First-principles data

Crystal  Space group  Case  measured  Theory  Result
SnSi3CGe3  Cm  +0.75% axial strain in the [010] direction  -  PBE  lattice parameter along the a axis 12.73 Å; unit-cell parameter b 3.818 Å; length of lattice vector c 6.773 Å; mass density 4.436 g/cc; ⟨dNN⟩ 2.222 Å; shortest bond length from Sn to its first coordination sphere 2.262 Å
NaMgBO3  C2/c  +0.5% axial strain in the [100] direction  NaMgBO3 (C2/c): a = 5.013, b = 8.801, c = 5.528 Å (295 K, powder X-ray diffraction, on the paper's own axes)  PBE  lattice parameter along the a axis 5.083 Å; unit-cell parameter b 8.866 Å; length of lattice vector c 5.577 Å; mass density 2.840 g/cc; ⟨dNN⟩ 1.698 Å; shortest bond length from Mg to its first coordination sphere 2.091 Å